Comparing methods with experiment: volume

### RbCuCl3 (Pbcn)
| source | value | notes |
|---|---|---|
| lab | 25.63 Å³/atom | diffraction |
| GGA-PBE | 28.51 Å³/atom | calculated |
| r2SCAN+U+rVV10 | 24.7 Å³/atom | calculated |
| r²SCAN | 25.92 Å³/atom | calculated |
| r2SCAN+rVV10 | 24.66 Å³/atom | calculated |

### U2SbN2 (I4/mmm)
| source | value | notes |
|---|---|---|
| lab | 18.67 Å³/atom | diffraction |
| lab | 18.70 Å³/atom | diffraction |
| r²SCAN | 18.82 Å³/atom | calculated |
| GGA-PBE | 18.47 Å³/atom | calculated |
| GGA-PBEsol | 17.64 Å³/atom | calculated |
| LDA | 17.27 Å³/atom | calculated |
| PBEsol+D3(BJ)-ATM | 17.1 Å³/atom | calculated |

### MnP2O6 (C2/c)
| source | value | notes |
|---|---|---|
| lab | 12.59 Å³/atom | diffraction |
| r2SCAN+U | 12.71 Å³/atom | calculated |

### VCoB3 (Cmcm)
| source | value | notes |
|---|---|---|
| lab | 7.95 Å³/atom | diffraction |
| r2SCAN+rVV10 | 7.67 Å³/atom | calculated |
| r²SCAN | 7.7 Å³/atom | calculated |
| GGA-PBE | 7.83 Å³/atom | calculated |
| GGA-PBEsol | 7.63 Å³/atom | calculated |

### CuNpSe2 (P21/c)
| source | value | notes |
|---|---|---|
| lab | 21.90 Å³/atom | 100 K, diffraction |
| GGA-PBEsol | 20 Å³/atom | calculated |
| LDA | 19.48 Å³/atom | calculated |
| PET-OMat-S (machine-learned potential) | 21.8 Å³/atom | calculated |
| r²SCAN | 22.26 Å³/atom | calculated |

### C8H6FNO (P21)
| source | value | notes |
|---|---|---|
| lab | 10.16 Å³/atom | 180 K, diffraction |
| r2SCAN+rVV10 | 9.6 Å³/atom | calculated |

### Mn2SiO4 (Pnma)
| source | value | notes |
|---|---|---|
| lab | 11.62 Å³/atom | diffraction |
| lab | 11.61 Å³/atom | diffraction |
| LDA | 10.81 Å³/atom | calculated |
| HSE | 11.61 Å³/atom | calculated |
| GGA-PBEsol | 11.29 Å³/atom | calculated |
| PBE0 | 11.6 Å³/atom | calculated |
| PBEsol, at 300 K with vibrations, on the crystal relaxed again in that | 11.43 Å³/atom | calculated |

### NH3BH3 (Pmn21)
| source | value | notes |
|---|---|---|
| lab | 8.22 Å³/atom | 200 K, diffraction |
| GGA-PBE | 9.14 Å³/atom | calculated |
| r2SCAN+rVV10 | 7.61 Å³/atom | calculated |